LDA run on ZrTiSi2 (space group Pmn21), (100) surface, 3.7 Å film finished: work function Φ = 4.3 eV
GGA-PBEsol run on PtAs2, slab model of the (001) surface, t ≈ 11 Å, outermost As atoms replaced with Sb finished: work function Φ = 4.2 eV
GGA-PBE run on CoCu (space group P2/m), (001) surface, 18.2 Å film finished: work function Φ = 4.7 eV
LDA run on PdMg3 (space group Pm-3m), (111) surface, 12.0 Å film finished: work function Φ = 3.8 eV
optB88-vdW run on NbPS (space group Immm), (001) surface, 18.0 Å film finished: work function Φ = 5.4 eV
GGA-PBEsol run on Ti2NbN3 (110) (space group #139), film thickness 4.3 Å finished: work function Φ = 3.0 eV
GGA-PBEsol run on PtPdGe2 (010) (space group #11), film thickness 5.5 Å finished: work function Φ = 4.6 eV
GGA-PBE run on FeSb (11-20) (space group #194), film thickness 6.0 Å finished: work function Φ = 4.4 eV
vdW-DF-C09 run on ZrTiSi4 (space group P2/c), (001) surface, 8.5 Å film finished: work function Φ = 3.8 eV
r²SCAN run on CoNi2Si6 (100) (space group #139), film thickness 5.7 Å finished: work function Φ = 5.0 eV
RPBE run on AuGa, slab model of the (001) surface, t ≈ 13 Å, outermost Ga atoms replaced with Sn (remark: doubtful) finished: work function Φ = 4.2 eV
GGA-PBEsol run on SnGeH, two-dimensional (2D) nanosheet, Cl substituted for the outermost H atoms finished: work function Φ = 6.3 eV
GGA-PBE run on VTiGe2 (100) (space group #71), film thickness 3.6 Å finished: work function Φ = 3.7 eV
GGA-PBE run on Pd (111), film thickness 13.7 Å finished: work function Φ = 5.3 eV; vs measured: work function = 5.67 eV ((111) face, from a review of measurements)
r²SCAN run on PdNiSi (010) (space group #38), film thickness 16.9 Å finished: work function Φ = 4.9 eV
r²SCAN run on RuIrO4 (100) (space group #113), film thickness 6.7 Å finished: work function Φ = 5.9 eV